Simulation summary

La7Rh5 in C2/m, no. 12 / linear response in r²SCAN / r2SCAN e-ph coupling parameter λ (incl. SOC correction, if any) 0.57
NaPtGe2As in I4mm, no. 107 / DFT (r2SCAN) / density ρ 7.27 g/cm^3 / energy above the lowest-energy combination of other phases 94 meV atom⁻¹ / atomisation energy per atom 3.80 eV/atom / density of states at the Fermi level 0.30 per eV per atom
Ba8Mn8O21 in Pm / r²SCAN+U / density ρ 5.91 g/cm^3 / energy above the lowest-energy combination of other phases -1 meV atom⁻¹
ordered Hg0.25Cd0.75S in Pmn21, no. 31 / phonons at Γ and the response to a field (r²SCAN) / DC dielectric constant specified in the AMSET settings 11.0 / ħω_po 29 meV
Cu2ZnSnTe3Se in Cm, no. 8 / r²SCAN+rVV10 / T_vis (daylight, 10 nm thick film) 53 % / plasmonic FOM (−Re ε/Im ε) at 633 nm 0.00 / reflectance at 633 nm 28 % / absolute reflectance anisotropy between polarizations at 633 nm 1 points / average interband ε2 from 800 to 2500 nm 6.4 / mean absorption cross section per unit volume of a small sphere in water at wavelengths from 700 to 1350 nm 4.4 μm² per μm³
AlSe (aluminum monoselenide) in P63/mmc, no. 194 / r²SCAN+rVV10 / κph,a (300 K, r2SCAN BTE) 35.13 W m-1 K-1 / phonon thermal conductivity along b at 300 K from r²SCAN Boltzmann transport calculations 35.13 W m-1 K-1 / κL along c at 300 K (r2SCAN-BTE) 2.00 W m-1 K-1 / phonon MFP at 50% of cumulative κL at 300 K from the Boltzmann transport equation with r2SCAN 99.8 nm / average LTC at 300 K excluding isotope scattering, from r2SCAN Boltzmann transport calculations 27.57 W m-1 K-1 / relative weight of four-phonon processes in the scattering of heat-conducting phonons at 300 K (r2SCAN Boltzmann transport) 10.8 %
CaZr(BO3)2 (calcium zirconium borate) in R-3, no. 148 / rev-vdW-DF2 / density ρ 3.63 g/cm^3 / energy above the lowest-energy combination of other phases 11 meV atom⁻¹
AgZn2AlTe4 in I-42m, no. 121 / Boltzmann equation in r²SCAN+rVV10 / r2SCAN BTE coherent share of κ_lat at 300 K 2.00 % / κL anisotropy (max/min) at 300 K from the r²SCAN phonon BTE 1.14 / lowest principal lattice thermal conductivity at 300 K from the phonon Boltzmann equation with r2SCAN force constants 4.09 W m-1 K-1 / mean ratio of phonon line width to phonon frequency at 300 K (DFT-BTE, r2SCAN) 1.35 % / κl,avg (300 K, phonon BTE, r2SCAN) 4.48 W m-1 K-1
Na2Y2O(BO3)2 in P21/c, no. 14, (001) facet / DFT (r2SCAN) / E_surf 1.0 J/m2
Mn2Fe5Al in I4/mmm, no. 139, (116) facet / DFT (r2SCAN) / E_surf 2.4 J/m2
cubic CsFeO2 / r²SCAN+U / largest atomic magnetic moment 3.64 Bohr magnetons / spontaneous magnetization 0.00 T / E(lowest non-FM order) − E(FM) -399 meV per magnetic atom; vs experimental value: CsFeO2 (Pbca): ordered moment = 3.9 μB (for Fe, neutron powder diffraction)
Zn3In2Te6 in R3, no. 146 / hybrid DFT (HSE06) / calculated bandgap energy 1.6 eV
η-W3Fe3N / DFT (r2SCAN) / density ρ 14.23 g/cm^3 / energy above the lowest-energy combination of other phases 90 meV atom⁻¹ / atomisation energy per atom 6.15 eV/atom / density of states at the Fermi level 0.68 per eV per atom
ordered Mg0.2Hg0.8S in I-4, no. 82 / r²SCAN+rVV10 / volume per atom 25 Å^3/atom
Cu2GeTeS2 in Imm2, no. 44 / DFT (r2SCAN) / high-frequency dielectric constant ε∞ 11.92 / lowest zone-center optical phonon frequency 67 cm-1 / ω_max(Γ) with LO–TO splitting 382 cm-1 / mean polar phonon frequency 195 cm-1
CuBe2GaTe4 in I-42m / DFT (r2SCAN) / modulus of elasticity in shear 34 GPa / Young's modulus E 86 GPa
α-sodium hexafluoroaluminate / DFT (r2SCAN) / E_f -3.4 eV/atom; vs experimental value: formation enthalpy = -3301.2 kJ/mol
ordered MgSn0.5Si0.5N2 in Pmn21, no. 31, plane: (1 0 0), donors: 10, acceptors: 10, bias: 0.6, permittivity: 11.3 / Kwant, on bands from HSE06 with spin-orbit coupling (remark: or less, with a chosen permittivity of 11.3) / peak forward tunneling current density -6 log₁₀ of A/cm²
Ho2RuZn3 in R-3m / DFT (r2SCAN) / density ρ 9.78 g/cm^3 / energy above the lowest-energy combination of other phases 5 meV atom⁻¹ / density of states at the Fermi level 0.49 per eV per atom
pyrochlore dysprosium titanate / DFT (r2SCAN) / bulk modulus K 208 GPa; vs experimental value: bulk modulus = 197 GPa (single crystal, resonant ultrasound spectroscopy)
Sc7Al3 in Immm, (121) surface / DFT-PBEsol / work function Φ 3.7 eV
γ-silver tungstate / hybrid DFT (HSE06) / magnetic moment 0.0 μB/atom
Hf2ZrN4 in Cmcm, no. 63 / a calculation of effective masses (r²SCAN on HSE06's structure, without spin-orbit coupling) / separation ΔE between the top valence band and the next lower band at the hole band edge 0.34 eV
ordered MgTe0.5S0.5 in R3m, no. 160 / r²SCAN+rVV10 / modulus of elasticity in shear 16 GPa / Young's modulus E 44 GPa
HfGe in Cmcm, no. 63 / G0W0 from r²SCAN / G0W0 quasiparticle lifetime of electrons 2 eV above the Fermi level 11.2 fs / inelastic mean free path of electrons at 2 eV from one-shot GW 6.7 nm / inelastic mean free path of electrons at 5 eV from one-shot GW 1.1 nm / G0W0 hole lifetime at 2 eV 10.6 fs / G0W0 hole inelastic mean free path at 2 eV 4.4 nm
MnCr(PO4)2 in P21/m, no. 11 / r²SCAN+U / modulus of elasticity in shear 51 GPa / Young's modulus E 125 GPa
Mo2O4(P2O7) in Pnma, no. 62 / r²SCAN+U / magnetic moment 0.0 μB/atom
Sc2MnCo3 in R-3m, no. 166 / revTPSS / magnetic moment 0.6 μB/atom
ZrWO4 in I41/amd / r²SCAN+U / mean free path at which the normalized cumulative κph reaches 0.5 at 300 K in r²SCAN+U BTE calculations 30.1 nm / relative weight of four-phonon processes in the scattering of heat-conducting phonons at 300 K (r2SCAN+U Boltzmann transport) 4.0 % / enhancement of lattice thermal conductivity by isotopic purification at 300 K (r2SCAN+U) 0.49 %
GaSiTe3 in P-31m, no. 162 / HSE06+D3 / volume per atom 27 Å^3/atom
KTb2CuTe4 in Cmcm, no. 63, (130) facet / DFT (r2SCAN) / E_surf 0.3 J/m2
GaHf3N2 in P63/mmc, no. 194 / a learned potential, quasi-harmonic to first order, on a structure that the potential relaxed and DFT didn't / αL (directional avg., 300 K, ML potential) 6.6 10⁻⁶/K / average linear CTE (300–1000 K, MLIP) 7.4 10⁻⁶/K / Grüneisen γ (300 K, ML potential) 1.57 / thermal pressure coefficient αK_T at 300 K (MLIP) 3.87 MPa/K / a-axis CTE at 300 K (MLIP) 7.5 10⁻⁶/K / linear thermal expansion coefficient along the b axis at 300 K from a machine-learned potential 7.5 10⁻⁶/K